Calculated properties

gallium antimonide (GaSb) | DFT-PBEsol | G_Hill 31.12 GPa | E_VRH 77.76 GPa | C11 81.02 GPa | C12 37.02 GPa | C44 39.27 GPa | isotropic Poisson ratio (VRH) 0.249 [observed: shear modulus = 34.2 GPa (isotropic average of measured elastic constants), Young's modulus = 76 GPa (sphalerite), C11 = 88.34 GPa (single crystal, 300 K), C12 = 40.23 GPa (cubic), C44 = 43.2 GPa (ZnS type, single crystal, adiabatic), Poisson's ratio = 0.3 (sphalerite)]
AlGaS3 (R32) | MACE-MPA-0 (machine-learned potential) | G_Hill 33.64 GPa | E_VRH 89.87 GPa | C11 148.5 GPa | C12 77.70 GPa | C13 52.98 GPa | C33 156.6 GPa